First-principles data

Compound, Space group, Case, Theory, Result, measured
CsCl-type MgRh, Pm-3m, -, r²SCAN, E_form -0.5 eV per atom, -
Ga2NP, P-4m2, -, GGA-PBEsol, mass per unit volume 4.981 g/cm3; mean nearest-neighbor separation 2.099 Å; lattice parameter a 3.523 Å; lattice constant c 4.954 Å; mean distance d_avg of the 4 nearest atoms from the Ga site 2.160 Å, -
ScAu2, I4/mmm, -, GGA-PBEsol, resistivity ρ at 300 K 10 uOhm cm, -
calcium magnesium nitride (CaMg2N2), P-3m1, biaxially strained by -0.8% in the (0001) plane, DFT-LDA, atomic volume 12 Å³ per atom, -
BaAlGeH, P3m1, -, r²SCAN, E_form -0.6 eV per atom, -
NaInSe2, R-3m, on the lattice of NaInS2, PBE0@PBE, calculated smallest direct gap 2.902 eV, -
CdZn2S3, I-4m2, -, GGA-PBEsol, lowest optical phonon frequency at Γ (imaginary shown as negative) 60.01 cm-1; direction-averaged lattice contribution to the thermal conductivity at room temperature 13.14 W m-1 K-1; lattice contribution to the thermal conductivity normal to the c axis at room temperature 14.51 W m-1 K-1; directionally averaged lattice thermal conductivity at room temperature without isotope scattering 14.03 W m-1 K-1, -
NbRu2Al, P4/mmm, -, GGA-PBEsol, density of states within about 0.2 eV of the Fermi energy 0.181 states/eV per atom; average vF 5.390 10⁵ m/s; isotropic shear modulus μ (Hill approximation) 122.5 GPa; isotropic Young's modulus in the Voigt–Reuss–Hill (VRH) scheme 315.2 GPa; elastic stiffness constant C11 381.6 GPa; elastic stiffness constant C12 187.2 GPa, -
rock-salt SrS, Fm-3m, "+3.6% biaxial strain in the (001) plane, other dimensions held", PET-MAD-S 1.6 (machine-learned potential), E_strain 27.62 meV/atom; mean in-plane stress σ∥ (positive = tensile) 4.027 GPa, -
Nb2SiAs, P6_3/mmc, -, GGA-PBE, atomic volume 18 Å³ per atom, -
BN, F-43m, +1% biaxial strain in the (110) plane, HSE06@PBE, calculated energy gap 5.8 eV, "unstrained BN (zincblende, F-43m): band gap 6.4 eV (300 K, indirect)"
TiTa2Ru3, P4/mmm, -, MACE-MPA-0 (machine-learned potential), E_form -0.5 eV per atom, -
calcite-type magnesium carbonate, -, biaxially strained by +0.8% in the (10-10) plane, PET-MAD-S 1.6 (machine-learned potential), direction-averaged lattice contribution to the thermal conductivity at room temperature 14.80 W m-1 K-1; lattice contribution to the thermal conductivity normal to the c axis at room temperature 14.76 W m-1 K-1; lattice thermal conductivity in the c direction at room temperature 14.87 W m-1 K-1; directionally averaged lattice thermal conductivity at room temperature without isotope scattering 15.15 W m-1 K-1, "MgCO3 (R-3c): thermal conductivity 7.95 W/(m K) (polycrystal, 99% dense, 308 K, measured on a machined disk); unstrained MgCO3 (magnesite, R-3c): thermal conductivity 5.83 W/(m K) (polycrystal, 298 K, average over crystal orientations), thermal conductivity 5.84 W/(m K) (293 K)"
lithium aluminum oxide (LiAlO2), R-3m, using the LiRhO2 cell parameters, GGA-PBEsol, lowest optical phonon frequency at Γ (imaginary shown as negative) 162.1 cm-1; ε∞ (isotropic average) 3.339; orientationally averaged refractive index in the long-wavelength limit 1.827; birefringence (ne − no) -0.120, "unstrained LiAlO2 (orthorhombic, Pna21): refractive index 1.604 (at 589 nm, least principal value)"
WC-type zirconium monotelluride, -, uniaxial strain ε = +1.2% along [0001], r²SCAN, E_strain 1.398 meV/atom; σ_uniaxial (tensile > 0) 1.566 GPa, -
delta′-niobium mononitride, P6_3/mmc, biaxially strained by +2.4% in the (0001) plane, GGA-PBEsol, out-of-plane strain normal to (0001) -1.288 %, -